Q: What does LDA+U give for LiCr2InF8 (space group I422) (+2.4% biaxial strain in the (001) plane, other dimensions held)?
A: The calculated band gap is 1.48 eV.

Task: estimate the PBEsol result for GeSi13 (space group Cm, #8) (-3% biaxial strain in the (001) plane) (remark: doubtful: the gap is so narrow that the bands may be crossed or inverted).
Answer: calculated band gap 0.08 eV

Task: estimate the HSE06@PBE result for SrMg2P2 (space group P-3m1, #164) (on the lattice of SrMg2As2).
Answer: calculated band gap 2.24 eV

Q: What does HSE06 give for Cd3MnAs2I2 (space group P3m1, #156) (spins alternating (10-10) planes)?
A: The calculated band gap is 0.72 eV.

Q: What does HSE06@PBE give for Mo2SSe2Te (space group Pm)?
A: The calculated band gap is 1.09 eV.

Q: What does AM05 give for BaTiO3 (space group Pm-3m, #221) (on the lattice of BaZrO3)?
A: The calculated band gap is 1.43 eV.
Experiment gives unstrained BaTiO3 (Pm-3m) a band gap of 3.41 eV (thermal gap from high-temperature equilibrium conductivity (above 600 C), conductivity minimum vs PO2).

Q: What does rev-vdW-DF2 give for BaAuInAs2 (space group P3m1, #156)?
A: The calculated band gap is 0.00 eV.

Task: estimate the HSE06@PBE result for In2GaP3 (space group I-4m2, #119) (-3% biaxial strain in the (110) plane, other dimensions held).
Answer: calculated band gap 1.88 eV

Task: estimate the HSE06@PBE result for InGa2N3 (space group Cm, #8) (Cm order with 44% unlike pairs).
Answer: calculated band gap 1.66 eV

Task: estimate the HSE06 result for an isolated sheet of MoS2 (+0.5% biaxial strain in its plane).
Answer: calculated band gap 2.25 eV

Task: estimate the LAK result for Li2O (space group Fm-3m, #225) (+2% biaxial strain in the (111) plane, other dimensions held).
Answer: calculated band gap 5.86 eV
In experiments on unstrained Li2O (Fm-3m), the band gap is 8.0 eV.

Task: estimate the HSE06+D3(BJ)-ATM result for In2GaAlS6 (space group R3, #146) (R3 order with 12% unlike pairs).
Answer: calculated band gap 1.97 eV

Q: What does PBEsol give for Ge3Pb3C2 (space group R3m, #160)?
A: The calculated band gap is 0.00 eV.

Q: What does LDA give for Mn2CoPd (space group P4/mmm, #123) (-1% uniaxial strain along [001])?
A: The calculated band gap is 0.00 eV.

Task: estimate the HSE06@PBE result for HfZr2O6 (space group Immm, #71) (at 4.5 GPa).
Answer: calculated band gap 5.51 eV

Q: What does r2SCAN give for Li4ZrCO6 (space group C2)?
A: The calculated band gap is 5.00 eV.

Q: What does PBEsol give for Cd3S2Se (space group Cm, #8) (-1.5% biaxial strain in the (100) plane)?
A: The calculated band gap is 0.77 eV.

Task: estimate the SCAN result for HfRuNiSi2 (space group I-4m2, #119).
Answer: calculated band gap 0.00 eV

Q: What does HSE06@PBE give for GeSi2N4 (space group Pm, #6) (+3.38% shear strain between [001] and [010])?
A: The calculated band gap is 5.18 eV.

Q: What does GFN1-xTB (tight binding) give for tetragonal PtS (+1.5% biaxial strain in the (100) plane)?
A: The calculated band gap is 0.00 eV.
Measurements on unstrained PtS (tetragonal, B17, P42/mmc) find an optical gap of 0.8 eV (polycrystal).

Q: What does HSE06@PBE give for Zn4Se3Te (space group Cm) (+3% uniaxial strain along [010])?
A: The calculated band gap is 1.69 eV.

Q: What does GLLB-SC give for SnGe5N8 (space group R-3m, #166)?
A: The calculated band gap is 2.43 eV.

Task: estimate the GW (G₀W₀@PBE) result for ScCu2InO4 (space group P-3m1, #164).
Answer: calculated band gap 1.61 eV

Q: What does r2SCAN give for an isolated sheet of ZrSe2?
A: The calculated band gap is 0.90 eV.

Task: estimate the HSE06 result for AlBN2 (space group P-4m2, #115) (+2% biaxial strain in the (110) plane).
Answer: calculated band gap 4.37 eV

Q: What does HSE06@PBE give for Mg3Cd4SeTe6 (space group Cm) (-2% biaxial strain in the (001) plane)?
A: The calculated band gap is 2.00 eV.

Q: What does PBEsol give for HfTiSi2 (space group P21/m, #11) (+3% biaxial strain in the (100) plane)?
A: The calculated band gap is 0.00 eV.

Task: estimate the r²SCAN0 result for rock salt YbS.
Answer: calculated band gap 1.73 eV
In the lab, YbS (Fm-3m) shows a band gap of 1.0 eV (approximate value).

Q: What does revTPSS give for tetragonal AgGaS2 (+1% biaxial strain in the (001) plane)?
A: The calculated band gap is 0.97 eV.
Measurements on unstrained AgGaS2 (I-42d) find a band gap of 2.73 eV.

Q: What does WC give for InAlSb2 (space group R3m, #160)?
A: The calculated band gap is 0.37 eV.

Task: estimate the LDA result for Sn3SiC2 (space group P3m1, #156) (+2.4% biaxial strain in the (0001) plane, other dimensions held).
Answer: calculated band gap 0.00 eV

Task: estimate the LDA result for Li2AuP (space group P63/mmc) (+2.4% biaxial strain in the (0001) plane, other dimensions held).
Answer: calculated band gap 0.00 eV